Computed values

ZrTa2Nb2N5 in I4/mmm / PBE (remark: doubtful) / density of states within about 0.2 eV of the Fermi level: 0.407 states/eV per atom
ordered LaNiGa1.5Al0.5 in Amm2, biaxially strained by +1.5% in the (010) plane / PBE / volume: 21 Å³/atom
ordered HfSnS3.5Se0.5 in Cm, uniaxially strained by +3% along [001] / SevenNet-l3i5 (machine-learned potential) / energy relative to the unstrained cell: 3.261 meV/atom / uniaxial stress, positive in tension: 1.375 GPa
CeCuSiH in P-3m1 / PBE (remark: doubtful) / shear modulus (Hill average): 67.44 GPa / Young's modulus (Hill average): 163.0 GPa / elastic constant C11: 210.9 GPa / elastic constant C12: 58.68 GPa / elastic constant C13: 53.32 GPa / elastic constant C33: 118.2 GPa
AlPS2Te2 in C2, biaxially strained by +1.5% in the (001) plane / PBE+D3(BJ) (remark: doubtful) / lattice constant b: 9.628 Å
AgNiSbCl in R3m / LDA / formation energy: -0.1 eV/atom
wurtzite AlP / HSE06@PBE / calculated smallest direct gap: 3.232 eV [expt.: AlP (F-43m): smallest direct gap 3.62 eV]
CdSeMoO6, nanosheet / PBEsol / hole mass (harmonic mean over directions): 2.526 m_e
HfSiCSn in R3m / rev-vdW-DF2 / density of states within about 0.2 eV of the Fermi level: 0.550 states/eV per atom / mean Fermi velocity: 3.598 10⁵ m/s
RbPbI2Br in P4/mmm / SCAN / calculated smallest direct gap: 1.552 eV
zinc-blende Si0.5Ge0.5, biaxially strained by +1.2% in the (110) plane / PET-OMAD-S (machine-learned potential) / energy relative to the unstrained cell: 2.994 meV/atom / mean in-plane stress, positive in tension: 1.884 GPa
rock-salt CaSe / PBEsol / density: 3.898 g/cm³ / mean distance to the nearest neighbour: 2.938 Å / lattice constant a: 5.876 Å / mean distance from the Se site to its 6 nearest neighbours: 2.938 Å [expt.: density 3.8 g/cm³, a = 5.91 Å (rocksalt)]
tetragonal K2SnCl6, uniaxially strained by +3% along [001], zero transverse strain / PBE (remark: doubtful) / hole mass (harmonic mean over directions): 2.068 m_e
GaAlO3 in R3c / rSCAN / calculated band gap: 4.7 eV [expt.: GaAlO3 (alloy, R-3c): band gap 6.45 eV (film, XPS energy-loss onset)]
LiScNi2O4 in P4/nmm / PBE+U / formation energy: -1.9 eV/atom
Al2B2N3P in P-6m2 / rev-vdW-DF2 / volume: 15 Å³/atom
Li6PBi in P-6m2, biaxially strained by -0.75% in the (0001) plane / PET-OMAD-S (machine-learned potential) / lowest optical phonon at the zone centre (negative if imaginary): 78.42 cm⁻¹
Co4GaGe3 in Pmc21, external pressure of 4.5 GPa / PBE / density of states within about 0.4 eV of the Fermi level: 0.801 states/eV per atom
Sr2CoO2I2, nanosheet / PBEsol / magnetic moment: 0.3 μB/atom
sphalerite (ZnS) / PBE / calculated smallest direct gap: 2.000 eV [expt.: band gap 3.6 eV (sphalerite)]
MnSnBi in Fmmm, biaxially strained by -2.25% in the (010) plane / r²SCAN / magnetic moment: 1.1 μB/atom
Ti3NiSi8 in Cmmm / PBEsol / density of states within about 0.4 eV of the Fermi level: 0.469 states/eV per atom
AlIn3O6 in R3, -1.6% biaxial strain in the (11-20) plane / SevenNet-l3i5 (machine-learned potential) / volume: 12 Å³/atom
rock-salt AgCl, [001], [110] shear strain component = +3% / PW91+SOC / calculated smallest direct gap: 3.113 eV [expt.: unstrained AgCl (Fm-3m): smallest direct gap 5.1 eV (roughly, at an unstated temperature, from the absorption edge)]